| formula | symmetry | theory | remark | result | experimental value |
|---|---|---|---|---|---|
| spinel CoRh2O4 | - | r2SCAN+U | - | computed smallest direct band-gap energy Eg,dir 1.28 eV | - |
| K2AsS3 | C2/m | HSE06 | - | computed smallest direct band-gap energy Eg,dir 3.05 eV | - |
| Ba2SrO3 | P-3m1 | HSE06 | - | computed smallest direct band-gap energy Eg,dir 3.69 eV | - |
| orthorhombic Ba2Si5N8 | Pmn2_1, orthorhombic | HSE06 | - | computed smallest direct band-gap energy Eg,dir 4.13 eV | optical gap 4.0 eV (approximate, reflection spectra) |
| monoclinic AgAlTeSe | Cc, monoclinic | HSE06 | - | computed smallest direct band-gap energy Eg,dir 2.10 eV; computed electronic band gap Eg with SOC included 1.99 eV | - |
| tetragonal BaZrN2 | P4/nmm, tetragonal | HSE06 | - | computed smallest direct band-gap energy Eg,dir 2.07 eV | smallest direct gap 1.99 eV (298 K, diffuse reflectance) |
| MgZn3Se4 | P-43m | HSE06 | - | computed smallest direct band-gap energy Eg,dir 2.64 eV | - |
| orthorhombic LaGaO3 | Pnma, orthorhombic | HSE06 | - | computed smallest direct band-gap energy Eg,dir 5.51 eV | band gap 4.4 eV (orthorhombic perovskite) |
| Ba3HfNb4O15 | P4bm | r2SCAN+rVV10 | - | computed smallest direct band-gap energy Eg,dir 2.58 eV | - |
| monoclinic Pr2SnSi2Se8 | Cc, monoclinic | HSE06 | 4f levels left out | computed smallest direct band-gap energy Eg,dir 2.37 eV; computed electronic band gap Eg with SOC included 2.27 eV | - |
| orthorhombic KTlSe3 | Cmc2_1, orthorhombic | HSE06 | - | computed smallest direct band-gap energy Eg,dir 1.12 eV; computed electronic band gap Eg with SOC included 0.90 eV | - |
| tetragonal CuIn2AsTe2 | I-4m2, tetragonal | HSE06 | - | computed smallest direct band-gap energy Eg,dir 0.61 eV; computed electronic band gap Eg with SOC included 0.41 eV | - |